Calculated properties

We ran r²SCAN+rVV10 on MnAt$_{2}$ (P-3m1, no. 164) and found that its volume is 36.2 Å³ per atom.
When La8Y2Mg (C2/m) is calculated with DFT-r2SCAN, the volume is 36.1 Å³ per atom.
When BaMg$_{6}$ (Pnma, no. 62) is calculated with DFT-r2SCAN, the volume is 27.8 Å³ per atom.
We ran DFT-r2SCAN on La$_{2}$Th (I4/mmm, no. 139) and found that its volume is 35.3 Å³ per atom.
We ran r²SCAN+U on Ba$_{5}$Fe$_{3}$F$_{19}$ (I4/m, no. 87) and found that its volume is 15.7 Å³ per atom.
When LaTiB$_{4}$ (P6/mmm, no. 191) is calculated with DFT-r2SCAN, the volume is 10.9 Å³ per atom.
When BaAg$_{2}$CrSe$_{4}$ (I222, no. 23) is calculated with r²SCAN+rVV10, the volume is 25.8 Å³ per atom.
We ran DFT-r2SCAN on K$_{3}$AmSi$_{2}$O$_{7}$ (Cmcm, no. 63) and found that its volume is 16.2 Å³ per atom.
When YSc$_{5}$Ni$_{2}$ (Cmcm, no. 63) is calculated with DFT-r2SCAN, the volume is 21.9 Å³ per atom.
We ran DFT-r2SCAN on Rb$_{2}$KMnH$_{6}$ (Fm-3m, no. 225) and found that its volume is 15.6 Å³ per atom.
We ran r²SCAN+U on GaCr$_{2}$VO$_{6}$ (R3, no. 146) and found that its volume is 9.8 Å³ per atom.
We ran DFT-r2SCAN on CaIrAs (Cmcm, no. 63) and found that its volume is 19.0 Å³ per atom.
When NiFeO3 (R3) is calculated with r²SCAN+U, the volume is 9.7 Å³ per atom.
When Na$_{3}$CeY$_{2}$S$_{6}$ (C2/m, no. 12) is calculated with DFT-r2SCAN, the volume is 23.4 Å³ per atom.
We ran DFT-r2SCAN on YHf$_{2}$Zn$_{9}$ (R-3m, no. 166) and found that its volume is 16.2 Å³ per atom.
When LiPtGa$_{2}$ (Fm-3m, no. 225) is calculated with DFT-r2SCAN, the volume is 14.2 Å³ per atom. In experiments on it, the volume is 13.87 Å³/atom (diffraction).